Calculated properties

PBE0-1/3 gives SrNiBr6 (space group R-3, #148) a calculated band gap of 2.58 eV.

OFR2 gives Sc3Ga3WO12 (space group R3) (on the lattice of Sc3In3WO12) a calculated band gap of 3.20 eV.

WC gives MnCoFe2 (space group P4/mmm) a calculated band gap of 0.00 eV.

HSE06 hybrid DFT gives Mg2Zn2S2TeSe (space group Pm) a calculated band gap of 2.07 eV.

Experimentally, ZnTe (P63mc) has a band gap of 2.3 eV (nanostructure, micro-photoluminescence of single nanowires at room temperature). HSE12s gives wurtzite ZnTe (+2% uniaxial strain along [11-20], other dimensions held) a calculated band gap of 2.20 eV.

vdW-DF-C09 predicts that Pb7Se3Te4 (space group R-3m) (R-3m order with 29% unlike pairs) has a calculated band gap of 0.65 eV.

N12-SX gives Sc3SbIn2F14 (space group Imm2, #44) a calculated band gap of 5.16 eV.

AM05 gives TiPdSi2 (space group Pmmm, #47) a calculated band gap of 0.00 eV.

r2SCAN meta-GGA gives YRu3Si2 (space group P6/mmm) (+2% biaxial strain in the (10-10) plane) a calculated band gap of 0.00 eV.

rVV10 predicts that MoPd12 (space group Im-3, #204) has a calculated band gap of 0.00 eV.

GLLB-SC predicts that SbS2 (space group C2/m, #12) has a calculated band gap of 2.01 eV.

SCAN gives W3CoNi4 (space group P4/mmm, #123) (on the lattice of Fe3CoNi4) a calculated band gap of 0.00 eV.

GW (G₀W₀@HSE06) gives Ca3YNP2 (space group Immm, #71) (-0.75% uniaxial strain along [001]) a calculated band gap of 1.70 eV.

r2SCAN meta-GGA predicts that Cs2IrBr5 (space group P4/mmm) has a calculated band gap of 0.00 eV.

r²SCAN+rVV10 gives RuCo4Cu4 (space group I4/mmm, #139) a calculated band gap of 0.00 eV.

MN15-L gives Mg2NbO3 (space group P-3m1, #164) (on the lattice of Mg2VO3) a calculated band gap of 0.00 eV.

MGGAC gives CsLaZnF6 (space group P312) a calculated band gap of 6.33 eV.

In experiments on unstrained Ga2Se3 (β, Cc), the band gap is 1.98 eV (300 K, electrical). sX-LDA predicts that beta-Ga2Se3 (space group Cc, #9) (+1.8% shear strain between [100] and [010]) has a calculated band gap of 1.76 eV.

HSE06+D3 predicts that AlIn2Se3 (space group P1) has a calculated band gap of 1.83 eV.

evGW0@PBEsol gives Ba2SrTa2O8 (space group R-3m) (on the lattice of Ba2SrV2O8) a calculated band gap of 6.36 eV.

DFT (PBEsol) predicts that TaV2C2 (space group P6_3/mmc, #194) has a calculated band gap of 0.00 eV.

rVV10 predicts that C2H7ClN4O4Se (space group P-1, #2) has a calculated band gap of 2.64 eV.

r2SCAN meta-GGA predicts that TiCo3Pd5 (space group Imm2, #44) has a calculated band gap of 0.00 eV.

HSE06+D3 predicts that CO2 phase I (at 1 GPa) has a calculated band gap of 8.68 eV.

r²SCAN+rVV10 predicts that W2Ru (space group I4/mmm, #139) has a calculated band gap of 0.00 eV.

HSE06+D3(BJ) predicts that RuO4 (space group C2/c) has a calculated band gap of 3.50 eV.

HSE06 hybrid DFT predicts that WAu4 (space group R-3m) has a calculated band gap of 0.00 eV.

HSE06 hybrid DFT gives In2Al2NAs3 (space group Pmm2, #25) (+2% uniaxial strain along [001], other dimensions held) a calculated band gap of 0.00 eV.

GW (G₀W₀@r²SCAN) gives C4H16Cl6N2Pt (space group Immm, #71) a calculated band gap of 5.07 eV.

MS0 gives Mg5Ag6Al (space group Immm, #71) (on the lattice of Mg5Ag6In) a calculated band gap of 0.00 eV.

DFT-LDA predicts that YHfIr2 (space group P4/mmm, #123) has a calculated band gap of 0.00 eV.

In the lab, Ag2GeS3 (Cmc21) shows an optical gap of 2.04 eV (extrapolated as for an indirect gap, at an unstated temperature, by diffuse reflectance, on a polycrystalline sample). HSE06 hybrid DFT predicts that Ag2GeS3 (space group Cmc21) (+2.4% biaxial strain in the (100) plane) has a calculated band gap of 1.54 eV.